First-principles data

Task: estimate the PBEsol result for FeNiSn₂ (space group No. 191) (at a pressure of 12 GPa).
Answer: mean atomic volume 15.7 Å³/atom

Q: What does PBE give for PbTiO3 (space group Amm2)?
A: The mean atomic volume is 13.1 Å³/atom.
Experiment gives PbTiO3 (P4mm) a volume of 12.62 Å³/atom (298 K, diffraction).

Q: What does r²SCAN+D3(BJ) give for WMoS2Te2 (space group Cm)?
A: The hole effective mass (harmonic mean over directions) is 1.339 mₑ.

Task: estimate the PET-OMat-S (machine-learned potential) result for Li₂Pb (space group No. 227) (cell parameters taken from Ga₂Pb) (remark: without LO-TO splitting).
Answer: highest Γ-point phonon frequency 389 cm^-1

Q: What does PBEsol give for w-BN?
A: The static dielectric constant ε_0 is 6.8.
When BN (phase not stated) is measured, the static permittivity is 4 (ceramic, at 1 MHz).

Task: estimate the PBE result for GaScO₃ (space group No. 156).
Answer: hole effective mass (harmonic mean over directions) 1.022 mₑ

Q: What does PBE give for Pb₂ScTaO₆ (space group No. 123) (at a pressure of 2 GPa) (remark: doubtful)?
A: The m_e* is 0.46 mₑ.

Task: estimate the PBEsol result for Ge (space group No. 63).
Answer: mean atomic volume 24.6 Å³/atom
In experiments on Ge (Fd-3m), the volume is 22.63 Å³/atom (diffraction).

Q: What does PBEsol give for SiSn (space group No. 119) (at a pressure of 4 GPa)?
A: The mean atomic volume is 20.0 Å³/atom.

Task: estimate the PBEsol result for Ga₅ScN₆ (space group No. 8).
Answer: mean atomic volume 11.8 Å³/atom

Task: estimate the LDA result for KAlMo₂O₈ (space group No. 164) (remark: doubtful).
Answer: hole effective mass (harmonic mean over directions) 2.606 mₑ

Q: What does HSEsol give for BiFeO₃ (space group No. 161)?
A: The magnetic moment is 1.00 μ_B/atom.
Experimentally, BiFeO3 (perovskite) has a saturation moment per atom of 0.01 μB (in a saturating field, 5 K, weak ferromagnetism of canted antiferromagnet, epitaxial film, SQUID magnetometry).